{"formula": "CuAu", "sg": "Pmma", "xc": "r²SCAN", "volume per atom [Å³ per atom]": 14.5, "lab value": "CuAu (P4/mmm): volume 14.39 Å³/atom (diffraction)"}
{"formula": "Mg2CaEuLa2", "sg": "I4/mmm", "xc": "HSE", "net magnetic moment μ [μB/atom]": 1.31}
{"formula": "Au2B2STe2Se", "sg": "C2", "xc": "GGA-PBEsol", "lowest Γ-point phonon frequency excluding acoustic modes (imaginary reported as negative) [cm⁻¹]": -29.65}
{"formula": "Sr2Sb2O2S3", "sg": "C2/m", "case": "-2.4% biaxial strain in the (001) plane", "xc": "BEEF-vdW", "strain energy E_s [meV/atom]": 9.182, "mean in-plane stress (negative in compression) [GPa]": -2.708}
{"formula": "Cu3La2Ge", "sg": "Pmm2", "case": "on the lattice of La2Zn3Ge", "xc": "r²SCAN", "electron-phonon resistivity at 300 K [μΩ cm]": 62.1}
{"formula": "W3Ta2Hf", "sg": "P-3m1", "xc": "r²SCAN", "basal-plane resistivity due to electron-phonon scattering at 300 K [μΩ cm]": 18.52, "phonon resistivity ρ_ph parallel to c at T = 300 K [μΩ cm]": 23.18, "EPC constant λ": 0.660, "electron mean free path at 300 K [nm]": 4.559}
{"formula": "zinc hexafluorostannate", "sg": "R-3", "xc": "DFT-LDA", "calculated band gap [eV]": 2.13}
{"formula": "HfMgNa2Te4", "sg": "P2/m", "xc": "DFT-LDA", "lowest Γ-point phonon frequency excluding acoustic modes (imaginary reported as negative) [cm⁻¹]": -34.84}
{"formula": "Ti6CuRu2Zn3", "sg": "Cmmm", "xc": "PET-OMat-S (machine-learned potential)", "heat of formation [eV atom⁻¹]": -0.35}
{"formula": "NiAs-type magnesium telluride", "sg": "P63/mmc", "case": "-1.5% biaxial strain in the (11-20) plane", "xc": "r²SCAN", "strain energy E_s [meV/atom]": 3.606, "mean in-plane stress (negative in compression) [GPa]": -1.481}
{"formula": "Hg2MgSSe2", "sg": "Immm", "xc": "r²SCAN", "heat of formation [eV atom⁻¹]": -0.53}
{"formula": "CsSnTe3", "sg": "P-1", "xc": "PET-OMat-S (machine-learned potential)", "heat of formation [eV atom⁻¹]": -0.51}
{"formula": "Pt3Te2", "sg": "R32", "xc": "LDA (VWN)", "density of states within about 0.2 eV of the Fermi energy [states/eV per atom]": 0.323}
{"formula": "Mo3WSe4Te4", "sg": "P3m1", "case": "+1.12% shear strain between [1-100] and [11-20]", "xc": "r2SCAN+D3(BJ)", "calculated band gap [eV]": 0.47}
{"formula": "Cd2MgS3", "sg": "P-3m1", "case": "+1.5% biaxial strain in the (0001) plane", "xc": "DFT-LDA", "calculated direct band gap [eV]": 1.307}
{"formula": "Ca2C4N4SeS3", "sg": "P1", "xc": "GGA-PBEsol", "mean electronic dielectric constant ε_∞": 4.000, "direction-averaged n(0)": 2.000}
{"formula": "LiNbO3-type ZnSnO3", "sg": "R3c", "xc": "r²SCAN", "volume per atom [Å³ per atom]": 11.2}
{"formula": "Sr2Ag2S2Se", "sg": "C2/m", "xc": "GGA-PBEsol", "volume per atom [Å³ per atom]": 24.3}
{"formula": "RhNiAl2", "sg": "Cmmm", "xc": "MACE-MPA-0 (machine-learned potential)", "remark": "without LO-TO splitting", "highest phonon wavenumber at q = 0 (without LO–TO splitting) [cm⁻¹]": 333}
{"formula": "GaAlMg3O6", "sg": "R3m", "xc": "r²SCAN", "remark": "without LO-TO splitting", "highest phonon wavenumber at q = 0 (without LO–TO splitting) [cm⁻¹]": 723}
{"formula": "Cu3CsS2", "sg": "C2/m", "xc": "HSE", "calculated band gap [eV]": 1.72}
{"formula": "Cu4NiZr", "sg": "F-43m", "xc": "EAM (force field)", "lowest Γ-point phonon frequency excluding acoustic modes (imaginary reported as negative) [cm⁻¹]": 61.05}
{"formula": "MgYAuGa", "sg": "F-43m", "case": "+2% uniaxial strain along [110], other dimensions held", "xc": "DFT-LDA", "remark": "doubtful", "density of states within about 0.2 eV of the Fermi energy [states/eV per atom]": 0.333}
{"formula": "indium(III) antimonide", "case": "at 1 GPa", "xc": "HSE", "calculated direct band gap [eV]": 0.443, "lab value": "InSb (cubic, F-43m) at ambient pressure: band gap 0.18 eV (300 K)"}